When ordered AlP0.5As0.25Sb0.25 in Pmm2 ((010) in-plane biaxial strain of -1%) is calculated with GGA-PBEsol (remark: without LO-TO splitting), the highest phonon wavenumber at q = 0 (without LO–TO splitting) is 410 cm⁻¹.

When Cs2SiF6 in Fm-3m is calculated with GGA-PBE (remark: without LO-TO splitting), the highest phonon wavenumber at q = 0 (without LO–TO splitting) is 682 cm⁻¹. In experiments on Cs2SiF6 (Fm-3m), the highest zone-centre phonon is 723 cm⁻¹ (powder, infrared absorption in Nujol mull).

When Heusler YAu2In in Fm-3m is calculated with AM05 (remark: without LO-TO splitting), the highest phonon wavenumber at q = 0 (without LO–TO splitting) is 152 cm⁻¹.

We ran GGA-PBEsol on GeSi5 in P3m1 ((0001) in-plane biaxial strain of +0.75%) (remark: without LO-TO splitting) and found that its highest phonon wavenumber at q = 0 (without LO–TO splitting) is 491 cm⁻¹.

When ordered In0.25Ga0.75As0.75Sb0.25 in Amm2 (shear strain of +3% between the [010] and [100] directions) is calculated with GGA-PBEsol (remark: without LO-TO splitting), the highest phonon wavenumber at q = 0 (without LO–TO splitting) is 253 cm⁻¹.

When CdZnTe2 in P3m1 (-3% uniaxial strain along [11-20], other dimensions held) is calculated with GGA-PBE (remark: without LO-TO splitting), the highest phonon wavenumber at q = 0 (without LO–TO splitting) is 171 cm⁻¹.

When LaLuAl2O6 in R32 is calculated with SevenNet-l3i5 (machine-learned potential) (remark: without LO-TO splitting), the highest phonon wavenumber at q = 0 (without LO–TO splitting) is 725 cm⁻¹.

We ran GFN1-xTB (tight binding) on brookite TiO2 in Pbca (+3% biaxial strain in the (100) plane) (remark: without LO-TO splitting) and found that its highest phonon wavenumber at q = 0 (without LO–TO splitting) is 691 cm⁻¹. Experiment gives unstrained TiO2 (rutile, P42/mnm) a highest zone-centre phonon of 826 cm⁻¹ (single crystal, B2g mode).

We ran PW91 on ordered Cd0.5Hg0.5Te in P3m1 (remark: without LO-TO splitting) and found that its highest phonon wavenumber at q = 0 (without LO–TO splitting) is 145 cm⁻¹.

When ordered In0.5Ga0.5N in P3m1 (-1% axial strain in the [11-20] direction) is calculated with GFN1-xTB (tight binding) (remark: without LO-TO splitting), the highest phonon wavenumber at q = 0 (without LO–TO splitting) is 467 cm⁻¹.

We ran GFN1-xTB (tight binding) on Al8As7Bi in Pmm2 (remark: without LO-TO splitting) and found that its highest phonon wavenumber at q = 0 (without LO–TO splitting) is 359 cm⁻¹.

We ran SevenNet-0 (machine-learned potential) on delafossite AgScO2 (remark: without LO-TO splitting) and found that its highest phonon wavenumber at q = 0 (without LO–TO splitting) is 626 cm⁻¹.